{"compound": "trigonal magnesium orthotitanate (Mg2TiO4)", "space_group": "#164", "system": "on the lattice of Mg2SiO4", "method": "DFT-PBEsol", "remark": "without LO-TO splitting", "highest optical phonon frequency at Γ [1/cm]": 827, "observed": "unstrained Mg2TiO4 (alloy, Fd-3m): highest zone-centre phonon = 728 cm⁻¹ (Raman spectroscopy)"}
{"compound": "orthorhombic HgZn3S2Se2", "space_group": "#25", "method": "HSE12s", "remark": "without LO-TO splitting", "highest optical phonon frequency at Γ [1/cm]": 306}
{"compound": "RhPt3", "space_group": "Pm-3m", "system": "+2.4% biaxial strain in the (001) plane", "method": "DFT-HSE06", "remark": "without LO-TO splitting", "highest optical phonon frequency at Γ [1/cm]": 208}
{"compound": "TiNbSi2As2", "space_group": "P4mm", "method": "HSEsol", "remark": "without LO-TO splitting", "highest optical phonon frequency at Γ [1/cm]": 440}